Q: What does r²SCAN+D3(BJ) give for Ca2Zn2SiGe (P-6m2)?
A: The mean density of states in a window of roughly ±0.2 eV centred on E_F is 0.192 states/eV per atom.

Q: What does r2SCAN give for the (110) surface of HfTi4N5 (I4/mmm) (8.6 Å film)?
A: The mean density of states in a window of roughly ±0.2 eV centred on E_F is 0.461 states/eV per atom.

Q: What does BLYP give for SrMgPd2 (R-3m)?
A: The mean density of states in a window of roughly ±0.2 eV centred on E_F is 0.400 states/eV per atom and the ⟨v_F⟩ is 5.933 10⁵ m/s.

As measured, NdCoAsO (P4/nmm) has an ordered moment of 1.39 μB (tetragonal ZrCuSiAs type, for Nd, 0.3 K, powder neutron diffraction).
Task: estimate the PBEsol+SOC result for NdCoAsO (P4/nmm).
Answer: mean density of states in a window of roughly ±0.2 eV centred on E_F 1.825 states/eV per atom, max. atomic spin moment m_s 2.806 μB and maximum absolute site-resolved orbital moment m_orb 2.148 μB

Q: What does HSE06 give for CaPd2Au4 (I4/mmm)?
A: The mean density of states in a window of roughly ±0.2 eV centred on E_F is 0.256 states/eV per atom.

Q: What does HSE06 give for the (100) surface of Pd5Cu2Sb (I4/mmm) (4.0 Å film) (remark: doubtful)?
A: The mean density of states in a window of roughly ±0.2 eV centred on E_F is 0.497 states/eV per atom.

Q: What does PBEsol give for Sn4Bi2P(10-11) (R-3m) (slab thickness = 7.4 Å) (remark: doubtful)?
A: The mean density of states in a window of roughly ±0.2 eV centred on E_F is 0.413 states/eV per atom.

Q: What does r2SCAN give for Mg8Ga (I4/mmm)?
A: The mean density of states in a window of roughly ±0.2 eV centred on E_F is 0.353 states/eV per atom.

Q: What does r2SCAN give for Au2Ag3In2(100) (C2/m) (slab thickness = 9.6 Å)?
A: The mean density of states in a window of roughly ±0.2 eV centred on E_F is 0.314 states/eV per atom.

Q: What does GAM give for CoNi2Ga6(10-10) (P-3m1) (slab thickness = 13.8 Å)?
A: The mean density of states in a window of roughly ±0.2 eV centred on E_F is 0.549 states/eV per atom.

Q: What does vdW-DF2 give for Ti2PBi(11-20) (P63/mmc) (slab thickness = 3.6 Å)?
A: The mean density of states in a window of roughly ±0.2 eV centred on E_F is 0.835 states/eV per atom.

Task: estimate the BLYP result for LaRuSn(001) (C2/m) (slab thickness = 5.0 Å).
Answer: mean density of states in a window of roughly ±0.2 eV centred on E_F 0.351 states/eV per atom

Q: What does PBEsol give for a thin film exposing the (10-10) face of Y3PSe2 (around 14 Å thick, {211} surface in the parent cubic setting)?
A: The mean density of states in a window of roughly ±0.2 eV centred on E_F is 0.449 states/eV per atom.

Task: estimate the HSE12 result for RhPt3In (Cmcm).
Answer: mean density of states in a window of roughly ±0.2 eV centred on E_F 0.554 states/eV per atom

Task: estimate the PBEsol result for CrMn2Si (P4/mmm).
Answer: mean density of states in a window of roughly ±0.2 eV centred on E_F 0.695 states/eV per atom, ⟨v_F⟩ 2.601 10⁵ m/s, G_H 131.4 GPa, Young's modulus (Voigt–Reuss–Hill average) 341.1 GPa, elastic modulus C11 430.8 GPa and elastic modulus C12 195.3 GPa

Task: estimate the PBEsol result for Ni3Si(100) (I4/mmm) (slab thickness = 3.5 Å).
Answer: mean density of states in a window of roughly ±0.2 eV centred on E_F 0.917 states/eV per atom

Q: What does PBEsol give for CrN(100) (I4/m) (slab thickness = 11.2 Å)?
A: The mean density of states in a window of roughly ±0.2 eV centred on E_F is 0.644 states/eV per atom, the spin polarization P close to the Fermi level is -2.43 % and the max. atomic spin moment m_s is 1.667 μB.

Q: What does WC give for WPd4(10-11) (R-3m) (slab thickness = 7.1 Å)?
A: The mean density of states in a window of roughly ±0.2 eV centred on E_F is 1.399 states/eV per atom.

Task: estimate the LDA result for CaNiAsN(100) (P4/nmm) (slab thickness = 5.5 Å).
Answer: mean density of states in a window of roughly ±0.2 eV centred on E_F 0.391 states/eV per atom

Task: estimate the PBEsol+SOC result for UPt(001) (Cmcm) (slab thickness = 9.9 Å).
Answer: mean density of states in a window of roughly ±0.2 eV centred on E_F 2.616 states/eV per atom, max. atomic spin moment m_s 1.498 μB and maximum absolute site-resolved orbital moment m_orb 1.362 μB

Task: estimate the PBEsol result for Sr2Cu2CoO2Se2(100) (I4/mmm) (slab thickness = 3.9 Å).
Answer: mean density of states in a window of roughly ±0.2 eV centred on E_F 0.551 states/eV per atom, spin polarization P close to the Fermi level -87.10 % and max. atomic spin moment m_s 2.098 μB

Task: estimate the r2SCAN result for a thin film exposing the (311) face of NiSi2 (roughly 15 Å in thickness, outermost Si sites occupied by Al).
Answer: mean density of states in a window of roughly ±0.2 eV centred on E_F 0.299 states/eV per atom

Task: estimate the PBEsol result for LaRhIn(10-10) (P-62m) (slab thickness = 13.1 Å).
Answer: mean density of states in a window of roughly ±0.2 eV centred on E_F 0.739 states/eV per atom

Task: estimate the PBEsol result for Ca2RuSi2(001) (C2/m) (slab thickness = 8.8 Å).
Answer: mean density of states in a window of roughly ±0.2 eV centred on E_F 0.751 states/eV per atom

Task: estimate the HSE06 result for Cu5Si(10-10) (P-62m) (slab thickness = 7.6 Å) (remark: doubtful).
Answer: mean density of states in a window of roughly ±0.2 eV centred on E_F 0.307 states/eV per atom

Q: What does LDA give for PtB (P-3m1)?
A: The mean density of states in a window of roughly ±0.2 eV centred on E_F is 0.095 states/eV per atom.

Task: estimate the r2SCAN result for CoCu(11-20) (R-3m) (slab thickness = 7.4 Å).
Answer: mean density of states in a window of roughly ±0.2 eV centred on E_F 0.615 states/eV per atom, spin polarization P close to the Fermi level -42.17 % and max. atomic spin moment m_s 2.100 μB

Task: estimate the r2SCAN result for Ca3CuIn3Si2(10-10) (P-62m) (slab thickness = 12.5 Å).
Answer: mean density of states in a window of roughly ±0.2 eV centred on E_F 0.302 states/eV per atom

Task: estimate the PBEsol result for Rh2Ni3(10-11) (R-3m) (slab thickness = 6.7 Å).
Answer: mean density of states in a window of roughly ±0.2 eV centred on E_F 1.850 states/eV per atom, spin polarization P close to the Fermi level -31.25 % and max. atomic spin moment m_s 0.786 μB

Q: What does r2SCAN give for the (001) surface of PtSbAs (P21/c) (9.4 Å film)?
A: The mean density of states in a window of roughly ±0.2 eV centred on E_F is 0.339 states/eV per atom.

Q: What does MS1 give for SrAg2SbAs(100) (P4/nmm) (slab thickness = 6.9 Å) (remark: doubtful)?
A: The mean density of states in a window of roughly ±0.2 eV centred on E_F is 0.490 states/eV per atom.

Task: estimate the vdW-DF-C09 result for Ru5Rh(10-10) (R32) (slab thickness = 5.4 Å).
Answer: mean density of states in a window of roughly ±0.2 eV centred on E_F 1.602 states/eV per atom